Calculated properties

LiAuTaCl6 (R3), at p = 1.5 GPa / rev-vdW-DF2 / V/N 21.7 Å3/atom
GaN (P63/mmc) / DFT-PBEsol (remark: doubtful: it includes the strain energy of another functional's geometry) / ΔE relative to the WZ phase 575.1 meV atom⁻¹
ZrTi3Si3Ge (Pm), ε_biax = -2.4% in the (001) plane / MACE-MPA-0 (machine-learned potential) / V/N 15.5 Å3/atom
Ta2NbC3 (P-6m2), -3% axial strain along [0001] at fixed cross-section / optB88-vdW / DOS near E_F (about ±0.4 eV) 0.408 states/eV per atom
TlIn2P3 (P3m1), +4.5% axial strain along [1-100] at fixed cross-section / DFT-PBEsol (remark: without LO-TO splitting) / ω_max(Γ) 307 cm^-1
HfTiSi4 (Amm2) / DFT-PBEsol / lattice constant a 3.603 Å / b lattice parameter 3.589 Å / unit-cell edge length c 13.91 Å / theoretical density 6.250 g/cm3 / mean nearest-neighbour distance 2.525 Å / min. Si–1NN distance 2.405 Å
BaB2ZrO6 (R-3), -2% biaxial strain in the (0001) plane / PET-MAD-S 1.6 (machine-learned potential) / V/N 13.1 Å3/atom [experiment: unstrained BaB2ZrO6 (R3c): volume = 13.07 Å³/atom (diffraction)]
Hf3Ti2Ga3 (P63/mcm), ε_biax = -0.8% in the (0001) plane / DFT-PBEsol / net magnetic moment μ 0.09 Bohr magnetons per atom
LiScNiF6 (P321) / PBE+U / V/N 11.7 Å3/atom
CdIn2SnO6 (P-6m2) / MACE-MPA-0 (machine-learned potential) / bulk modulus K 93 GPa
Sr3RuMnO7 (I4mm) / PBE+U / E_form -2.51 eV per atom
TiVSn2S8 (C2/m) / DFT-PBEsol / E_form -0.71 eV per atom
KSrHfBiO6 (F-43m) / BLYP (remark: doubtful) / directionally averaged hole effective mass (harmonic mean) 1.438 m_0
Rh (Fm-3m) / DFT (LDA) / N(E_F) 1.225 states/eV per atom / average v_F 6.435 10⁵ m/s / arithmetic mean of the Voigt and Reuss shear moduli 182.3 GPa / Hill-averaged Young's modulus 458.0 GPa / elastic stiffness coefficient c11 496.8 GPa / elastic stiffness coefficient c12 221.5 GPa [experiment: shear modulus = 147 GPa (fcc, 298 K, annealed), Young's modulus = 379 GPa (fcc, 293 K), C11 = 413 GPa (single crystal), C12 = 194 GPa (single crystal)]
orthorhombic Ba2SiO4 (Pnma), -1.5% biaxial strain in the (010) plane / DFT-PBEsol / conduction-band effective mass 0.56 m_0
CdHg2S3 (Cm) / DFT-PBEsol / E_form -0.36 eV per atom
Ag2CuSn (Pm) / DFT-PBE / mean first-shell distance ⟨R⟩ for the Cu site 2.879 Å
Hf2Ti5N7 (C2/m), C2/m ordered phase, 52% dissimilar pairs / DFT (r2SCAN) / V/N 10.2 Å3/atom
Mo3Ru5 (Pmm2), ε_biax = +1.5% in the (001) plane / PET-OMat-S (machine-learned potential) / V/N 14.8 Å3/atom
Ta (Im-3m) / DFT (LDA) / DOS near E_F (about ±0.2 eV) 1.324 states/eV per atom / average v_F 6.108 10⁵ m/s
LuF3 (P-3m1), +4.5% shear, axes [1-100] and [11-20] / DFT-PBEsol / calculated direct band gap 6.655 eV
AgCu3V4O12 (Immm) / PBE+U / maximum spin magnetic moment on a single atom 1.110 Bohr magnetons
2H-SnS2 / revPBE+D3(BJ) / frequency of the lowest Γ-point optical mode (negative values denote imaginary frequencies) 208.0 cm^-1
Ba2BiNbO6 (Amm2), at p = 7.5 GPa / DFT (r2SCAN) (remark: doubtful: the k-mesh, or the interpolation on it, may be too coarse) / lattice constant a 8.261 Å / b lattice parameter 6.047 Å / unit-cell edge length c 6.090 Å / theoretical density 7.342 g/cm3 / mean nearest-neighbour distance 2.142 Å / min. O–1NN distance 1.896 Å
Sc2InAlN4 (P4/mmm), using the Sc2GaAlN4 cell parameters / hybrid DFT (HSE06) / calculated band gap 1.87 eV
MnFe (P4/mmm), using the MnGa cell parameters / r²SCAN+rVV10 / net magnetic moment μ 3.25 Bohr magnetons per atom
GeSc2SeTe3 (Imm2) / DFT-PBE / longest Se–neighbour distance in the first coordination sphere 2.907 Å
GeSi5N8 (Pm), -1% strain applied along the [010] axis / DFT-PBE / lattice constant a 7.732 Å / b lattice parameter 2.925 Å / unit-cell edge length c 7.756 Å / theoretical density 3.546 g/cm3 / mean nearest-neighbour distance 1.747 Å / min. Ge–1NN distance 1.805 Å
PbSi3Ge4 (Amm2) / SevenNet-0 (machine-learned potential) / frequency of the lowest Γ-point optical mode (negative values denote imaginary frequencies) 16.41 cm^-1
LuNi2Ge2 (I4/mmm) / PET-OMat-S (machine-learned potential) / V/N 15.7 Å3/atom
InGaS2, isolated sheet / WC / calculated direct band gap 2.318 eV
PbO, isolated sheet, +3% in-plane uniaxial strain perpendicular to the shortest lattice vector, other dimensions fixed / rSCAN / calculated direct band gap 2.689 eV